DFT results

With GGA-PBEsol, we obtain for SnGeSi6 (#25) a cell volume per atom of 22.0 Å^3/atom.
With HSE, we obtain for Ta2W2MoN5 (P3m1) (+0.8% uniaxial strain along [0001]) a cell volume per atom of 10.3 Å^3/atom.
Calculations on boron nitride (#216) ([111] axis strained uniaxially by +3.6%) with GGA-PBEsol yield a cell volume per atom of 6.0 Å^3/atom. In experiments on unstrained BN (F-43m), the volume is 5.91 Å³/atom (diffraction).
With r2SCAN+D3(BJ)-ATM+SOC, we obtain for RaAlInBr6 (R3) a cell volume per atom of 39.0 Å^3/atom.
Calculations on ScOBr (P4/nmm) with GGA-PBEsol yield a cell volume per atom of 18.3 Å^3/atom. In the lab, ScOBr (Pmmn) shows a volume of 20.36 Å³/atom (293 K, diffraction).
With SevenNet-l3i5+D3(BJ) (machine-learned potential), we obtain for Sn3S2Se4 (#156) ([0001] axis strained uniaxially by -0.5%) a cell volume per atom of 24.9 Å^3/atom.
Calculations on In2AlN2P (#156) with AM05 yield a cell volume per atom of 17.0 Å^3/atom.
With HSE, we obtain for InGa2AlP4 (#156) a cell volume per atom of 21.7 Å^3/atom.